crystal; symmetry; system; theory; remark; result; observed
Fe7Al; I4/mmm; +3.6% biaxial strain in the (001) plane; DFT (PBEsol); -; volume 11 Å³/atom; -
CrB-type MoB; -; (100) in-plane biaxial strain of -0.5%; DFT (PBEsol); -; "N(E) within ~0.2 eV of EF 0.451 states/eV per atom; mean Fermi speed 5.759 10⁵ m/s; strain-induced change in total energy 0.956 meV/atom; average in-plane stress (tensile positive) -3.094 GPa"; -
PtCoCu6; P4/mmm; -; PET-OMat-S (machine-learned potential); -; volume 12 Å³/atom; -
SrFe2O6; P63/mcm; -; r2SCAN+SOC; not the ground state; magnetization M 0.7 μ_B/atom; -
CuAl3In2Se8; P-4; -; PET-OMat-S (machine-learned potential); -; compression modulus 33 GPa; -
monoclinic InAg2Sn4; C2/m; -; r2SCAN meta-GGA; -; compression modulus 56 GPa; -
monoclinic Pd2CoSn4; C2/m; (001) in-plane biaxial strain of +3%; r2SCAN meta-GGA; -; "largest Pd–ligand distance in the first coordination shell 3.575 angstrom; strain component in the direction normal to (001) -3.739 %"; -
hexagonal Mn6NiBi2; P-62m; -; r2SCAN meta-GGA; "not the ground state; doubtful: it relaxed to a cell whose proportions differ from the given one's by over 8%"; lowest zone-centre optic mode frequency (negative when imaginary) -126.7 cm^-1; -
monoclinic Ga3Al2N3Sb2; Cm; -; r2SCAN meta-GGA; -; "theoretical density 5.199 g/cm3; ⟨dNN⟩ 2.058 angstrom; unit-cell edge length a 20.84 angstrom; b lattice parameter 3.222 angstrom; cell parameter along the c axis 5.279 angstrom; lattice parameter β (conventional cell) 98.69 degrees"; -
NbMnRuGa; F-43m; -4.5% biaxial strain in the (001) plane; DFT (PBEsol); -; magnetization M 0.2 μ_B/atom; -
ScSi2; Cmcm; +3% shear strain between [010] and [100]; r2SCAN+D3(BJ); -; "N(E) within ~0.2 eV of EF 0.347 states/eV per atom; strain-induced change in total energy 4.063 meV/atom; shear stress component 2.609 GPa"; -
B2 AgSc; Pm-3m; -; PET-OMat-S (machine-learned potential); -; volume 20 Å³/atom; volume 19.86 Å³/atom (diffraction)
cubic W3Au; Pm-3n; -1.6% uniaxial strain parallel to [111]; DFT (PBEsol); -; volume 16 Å³/atom; -
orthorhombic ordered CdSe0.5S0.5; Pmc21; -; AM05; -; hole effective mass (harmonic mean over directions) 0.254 m0; -
monoclinic C3BrN; P21/m; -; vdW-DF-C09; -; volume 17 Å³/atom; -
orthorhombic IrCuAl2; Cmme; -0.8% uniaxial strain parallel to [010]; DFT-LDA; -; N(E) within ~0.2 eV of EF 0.086 states/eV per atom; -